Computed values

When SnZnK$_{2}$Te$_{4}$ (I-42m, tetragonal) is calculated with DFT (PBEsol), the orientationally averaged effective hole mass (harmonic average) is 0.568 m_0, the VRH shear modulus G is 11.43 GPa, the Young's modulus (Voigt–Reuss–Hill average) is 28.80 GPa, the C$_{11}$ is 33.61 GPa, the C$_{12}$ is 13.59 GPa and the C$_{13}$ is 8.76 GPa. When HfS (P6$_{3}$mc, hexagonal) is calculated with DFT (PBEsol), the energy difference ΔE with respect to the P-6m2 phase is 577.8 meV atom⁻¹. When ordered Cs$_{0.5}$K$_{0.5}$CdAs$_{0.75}$P$_{0.25}$ (Cm, monoclinic) is calculated with TM (remark: doubtful: it includes the strain energy of another functional's geometry), the heat of formation is -0.35 eV per atom. When Li$_{4}$MgP$_{2}$ (P4$_{2}$/mnm, tetragonal) is calculated with HSE06 hybrid DFT, the heat of formation is -0.69 eV per atom. We ran DFT (PBEsol) on V$_{4}$Ta (I4/m, tetragonal) and found that its Debye temperature Θ$_{D}$ from the average sound velocity is 272.1 K. We ran PET-OMat-S (machine-learned potential) on V3Si (P4/mmm) and found that its mean atomic volume is 13.2 Å³/atom. As measured, V3Si (Pm-3n) has a volume of 13.03 Å³/atom (diffraction). When CsScSTe (R3m) is calculated with TM, the heat of formation is -1.54 eV per atom. When NbAg$_{2}$LiSeS$_{3}$ (Cm, monoclinic) is calculated with optB88-vdW, the heat of formation is -0.76 eV per atom. When Pb$_{7}$S$_{5}$Se$_{2}$ (R-3m, rhombohedral) is calculated with HSE06 hybrid DFT, the calculated smallest direct gap is 0.815 eV. When HfTi2GeO8 (P2/m) is calculated with N12, the mean atomic volume is 10.5 Å³/atom. We ran rev-vdW-DF2 on 1T-HfS$_{2}$ (P-3m1, trigonal) (uniaxial strain ∥ [11-20]: -1.5%) and found that its calculated smallest direct gap is 1.750 eV. When ScAl5N6 (P31m) is calculated with DFT (PBEsol) (remark: doubtful), the orientationally averaged effective hole mass (harmonic average) is 1.144 m_0. When InCd$_{2}$KTeSe$_{3}$ (Cm, monoclinic) is calculated with DFT (PBEsol), the mean atomic volume is 31.3 Å³/atom. We ran DFT (PBEsol) on SnCdPb$_{2}$S$_{4}$ (R-3m, rhombohedral) (remark: doubtful: the gap is so narrow that the bands may be inverted) and found that its orientationally averaged effective hole mass (harmonic average) is 0.262 m_0. We ran MVS on Zn$_{5}$MgS$_{5}$Se (P3m1, trigonal) and found that its electron effective mass m* is 0.23 m_0. We ran SCAN on Ga$_{2}$CuPt (I-4m2, tetragonal) and found that its mean density of states in a window of roughly ±0.2 eV centred on E$_{F}$ is 0.197 states/eV per atom and its mean magnitude of the group velocity on the Fermi surface is 9.175 10⁵ m/s. We ran MACE-MPA-0 (machine-learned potential) on La$_{2}$BCl (R-3m, rhombohedral) and found that its bulk modulus B$_{0}$ is 46 GPa. When GaAlB2N4 (R3m) is calculated with PET-OMAD-S (machine-learned potential), the bulk modulus B$_{0}$ is 249 GPa. We ran PET-OMat-S (machine-learned potential) on Cd$_{5}$Mg$_{2}$Te$_{7}$ (Imm2, orthorhombic) and found that its VRH shear modulus G is 12.44 GPa, its Young's modulus (Voigt–Reuss–Hill average) is 33.36 GPa, its Poisson's ratio ν$_{H}$ in the Hill approximation is 0.341, its longitudinal sound velocity v$_{l}$ (polycrystalline) is 3.220 km s⁻¹, its polycrystalline transverse sound velocity is 1.580 km s⁻¹ and its Debye temperature Θ$_{D}$ from the average sound velocity is 160.3 K. We ran HSE06 hybrid DFT on ordered Hf$_{0.5}$Zr$_{0.5}$S$_{2}$ (C2/c, monoclinic) and found that its calculated smallest direct gap is 1.915 eV. When IrCoLaGe$_{2}$ (I-4m2, tetragonal) is calculated with r2SCAN meta-GGA, the frequency of the lowest Γ-point optical mode (negative values denote imaginary frequencies) is 112.0 cm⁻¹. We ran HSE06+BSE on BiAlF6 (R-3) (at 12 GPa) and found that its ground-state direct-exciton binding energy is 1.067 eV, its lowest bright exciton energy is 5.858 eV and its refractive index at λ = 589 nm from the Bethe–Salpeter equation is 1.755. When ordered ZnIn$_{0.5}$Ga$_{1.5}$O$_{4}$ (R-3m, rhombohedral) is calculated with DFT (PBEsol), the frequency of the lowest Γ-point optical mode (negative values denote imaginary frequencies) is 100.8 cm⁻¹, the relative permittivity ε$_{r}$ (electronic contribution, averaged over directions) is 4.416, the directionally averaged lattice thermal conductivity κ$_{L}$ at 300 K is 15.71 W/mK, the κ$_{ph}$(300 K) perpendicular to the c axis is 14.68 W/mK, the phonon thermal conductivity along the c-axis at 300 K is 17.79 W/mK and the direction-averaged lattice contribution to the thermal conductivity at 300 K with every element isotopically pure is 15.88 W/mK. We ran vdW-DF2 on GaSc$_{3}$N (Pm-3m, cubic) (remark: without LO-TO splitting) and found that its highest-frequency Γ mode without LO–TO splitting is 486 cm⁻¹.